crystal, space group, case, theory, remark, result, observed
MnP-type NiSi, Pnma, -, r2SCAN meta-GGA, -, volume 12 Å3/atom, volume 12.10 Å³/atom (diffraction)
ZrMoWN3, Cmc2_1, -, DFT (PBEsol), -, density of states within about 0.4 eV of the Fermi energy 0.298 states/eV per atom; enthalpy of mixing ΔH_mix from the Cmc21 end members ZrMo2N3 and ZrW2N3 -1.951 meV per atom, -
RuAl2, -, "(10-10) slab, around 15 Å thick, {211} surface in the parent cubic setting, substitutional Ge on the outermost Al sites", revPBE, -, vacuum work function 4.3 eV, -
Al5P4As, Imm2, -, DFT (PBEsol), -, computed electronic band gap 1.3 eV, -
FePd, R-3m, "point defect Ag_Pd, dopant: Ag, 25%", DFT (PBEsol), -, density of states within about 0.4 eV of the Fermi energy 0.926 states/eV per atom; spin polarisation in the vicinity of the Fermi level -67.93 %; total magnetization of the cell 12.51 μB; maximum local spin moment 2.971 μB, -
zinc-blende AlN (110), -, slab thickness = 9.2 Å, r2SCAN meta-GGA, -, IP 5.8 eV, "AlN (P63mc): ionisation energy 9.5 eV (air-exposed epitaxial film, unchanged after sputter and anneal, synchrotron ARUPS)"
In4GaP5, R3m, "(11-20) surface, 8.3 Å film", PBE+D3(BJ), doubtful: it includes the strain energy of another functional's geometry, E_surf 0.8 J m⁻², -
β-Co (001), -, slab thickness = 12.1 Å, rev-vdW-DF2, -, vacuum work function 5.0 eV, "Co (fcc, Fm-3m): work function 5 eV"
Na4CuPdF8, P-1, -, DFT (PBEsol), doubtful: the cell and its end members may not have kept one structure, enthalpy of mixing ΔH_mix from the P21/c end members Na2CuF4 and Na2PdF4 18.68 meV per atom, -
YSeH, P-6m2, "neutral point defect Vac_Y, vs. pure elements, 24 atoms/cell", LAK, doubtful: it includes the strain energy of another functional's geometry, formation enthalpy 9.7 eV, -
CoWP, Pnma, "Hf substituting for W, 1 in 8", DFT (PBEsol), -, density of states within about 0.4 eV of the Fermi energy 0.636 states/eV per atom, -
Ga2PAs, Cm, -, DFT (PBEsol), -, mass per unit volume 4.776 g/cm³; average nearest-neighbor distance 2.384 angstrom; a-axis length 14.55 angstrom; lattice parameter b 3.913 angstrom; lattice constant c 9.347 angstrom; conventional-cell β 105.9 deg, -
MnP-type PdGe (001), -, slab thickness = 12.4 Å, DFT-LDA, doubtful, density of states within about 0.2 eV of the Fermi energy 0.408 states/eV per atom, -
Hf2ReZn, Fm-3m, -, DFT (PBEsol), -, volume 17 Å3/atom, -
Mg2Br3Cl, Cm, -, PBE+D3(BJ), -, average distance between Br and its 3 nearest neighbours 2.661 angstrom; average distance between Cl and its 3 nearest neighbours 2.532 angstrom, -
Hf3SSe5, P3m1, "neutral point defect H_i, vs. pure elements, 36 atoms/cell", r²SCAN+rVV10, doubtful: it includes the strain energy of another functional's geometry, formation enthalpy 1.0 eV, -
Li2Pt3B, P4332, "(001) surface, 10.1 Å film", DFT (PBEsol), -, average nearest-neighbor distance 2.252 angstrom; extent of the slab's atomic coordinates along the surface normal 9.507 angstrom; shortest interatomic distance 2.039 angstrom, -
Mg4S2SeTe (11-20), P3m1, slab thickness = 10.5 Å, DFT (PBE), -, IP 5.7 eV, -
HfSSe, -, "neutral point defect Vac_Se in a sheet, 36-atom supercell", HSE06 hybrid DFT, doubtful, total magnetization of the cell 0.000 μB, -
AuInTe2 (11-20), R3m, slab thickness = 9.1 Å, DFT (PBEsol), -, IP 5.0 eV, -
Ge2Si, Pm, "neutral Si vacancy (site 1 of 4), 24-atom cell", DFT (PBE), -, computed HOMO-LUMO gap 0.000 eV, -
HfTaN2, Amm2, "Zr substituting for Hf (site 2 of 2), 8.33% Zr", DFT (PBEsol), -, density of states within about 0.4 eV of the Fermi energy 0.322 states/eV per atom, -
InGaN2, R3m, "(11-20) surface, 6.7 Å film", DFT (PBEsol), -, E_surf 1.4 J m⁻², -
Ni2Cu3, Immm, "(001) surface, 6.3 Å film", DFT (PBE), -, average nearest-neighbor distance 2.442 angstrom; extent of the slab's atomic coordinates along the surface normal 4.878 angstrom; shortest interatomic distance 2.439 angstrom, -
Al2AsSb, P-4m2, "neutral Al vacancy (next to 2 As and 2 Sb), 32-atom cell, from the pure elements", PBE+D3(BJ), doubtful: it includes the strain energy of another functional's geometry, formation enthalpy 3.0 eV, -
WMoN2, P3m1, "neutral point defect Vac_Mo (site 1 of 2), 32-atom supercell", DFT (PBE), -, density of states within about 0.4 eV of the Fermi energy 0.367 states/eV per atom, -
HfZrN2, P2/m, -, DFT-LDA, -, computed electronic band gap 0.0 eV, -
KHg2, Imma, -, r2SCAN meta-GGA, -, a-axis length 5.216 angstrom; lattice parameter b 7.938 angstrom; lattice constant c 9.200 angstrom; mass per unit volume 7.678 g/cm³; average nearest-neighbor distance 3.236 angstrom; shortest interatomic distance 3.063 angstrom, "a = 5.16, b = 8.1, c = 8.77 Å (diffraction, on the paper's own axes), density 7.95 g/cm³ (α, KHg2 type, orthorhombic)"
La2GeBr2, R-3m, "freestanding sheet, 2 layers thick", PET-OMAD-S+D3(BJ) (machine-learned potential), -, cleaving energy 0.4 J m⁻², -
HfZrSi2O8, I-4m2, "Bi substituting for Si (site 2 of 2), 1 in 6", DFT (PBEsol), doubtful, substitution energy E_sub 9.0 eV, -
TaNb2N3 (010), Amm2, slab thickness = 4.4 Å, DFT (PBEsol), -, E_surf 3.3 J m⁻², -
orthorhombic LaGaO3, Pnma, "(001) surface, 8.3 Å film", DFT (PBEsol), -, average nearest-neighbor distance 2.023 angstrom; extent of the slab's atomic coordinates along the surface normal 7.422 angstrom; shortest interatomic distance 1.882 angstrom, -